First-principles data

Compound; Symmetry; Case; experimental value; Method; Volume [Å³/atom]
BN; F-43m; +1% biaxial strain in the (001) plane; unstrained BN (F-43m): volume = 5.91 Å³/atom (diffraction); non-SCC DFTB (tight binding); 6